First-principles data

Hf4AsGeN2 (P-6m2)
functional: HSE06
density of electronic states g(E) within roughly 0.2 eV on either side of the Fermi level: 0.245 states/eV per atom

Ta<sub>2</sub>CuAl (I4/mmm, No. 139)
functional: SCAN
density of electronic states g(E) within roughly 0.2 eV on either side of the Fermi level: 0.413 states/eV per atom
average v<sub>F</sub>: 5.834 10⁵ m/s

zinc-blende CdTe (F-43m)
functional: rMS-RPBEl
V/N: 35.8 Å³ per atom
experiment: volume = 34.01 Å³/atom (diffraction)

NaBGeO<sub>4</sub> (I-4, No. 82)
functional: MACE-MPA-0+D3(BJ) (machine-learned potential)
wavenumber of the lowest-lying optical phonon at the Brillouin zone centre (negative if imaginary): 151.7 cm⁻¹

TiNbVW (F-43m, No. 216)
functional: r2SCAN+D3(BJ)
density of electronic states g(E) within roughly 0.2 eV on either side of the Fermi level: 1.577 states/eV per atom
average v<sub>F</sub>: 3.936 10⁵ m/s
isotropically averaged Drude plasma energy: 7.034 eV
⟨ρλ⟩ (orientational average): 4.492 10⁻¹⁶ Ω m²

Ge2Te3 (P-31m)
functional: r2SCAN+rVV10
density of electronic states g(E) within roughly 0.4 eV on either side of the Fermi level: 0.357 states/eV per atom

In<sub>4</sub>Pb<sub>3</sub>GeTe<sub>4</sub> (Cm, No. 8)
functional: LDA
density of electronic states g(E) within roughly 0.4 eV on either side of the Fermi level: 0.152 states/eV per atom

SrCaMgSe<sub>3</sub> (C2/c, No. 15)
functional: PET-OMat-S (machine-learned potential)
B<sub>0</sub>: 47 GPa

TaIrNiAl (R3m)
functional: HISS
calculated E<sub>g</sub>: 0.00 eV

TmSc<sub>2</sub>O<sub>4</sub>I (P4/mmm, No. 123)
functional: PBEsol
V/N: 15.5 Å³ per atom

Ba<sub>3</sub>SrTaNbO<sub>9</sub> (P3m1, No. 156)
functional: r2SCAN+D3(BJ)-ATM
remark: doubtful: the cell and its end members may not have kept one structure
E<sub>mix</sub> (ref. Ba<sub>3</sub>SrTa<sub>2</sub>O<sub>9</sub> and Ba<sub>3</sub>SrNb<sub>2</sub>O<sub>9</sub>, both P-3m1): -0.188 meV atom⁻¹

KN3 (R-3m)
functional: SG4
remark: without LO-TO splitting
ω<sub>max</sub>(Γ): 2213 cm⁻¹
experiment: KN3 (I4/mcm): highest zone-centre phonon = 2002 cm⁻¹ (infrared)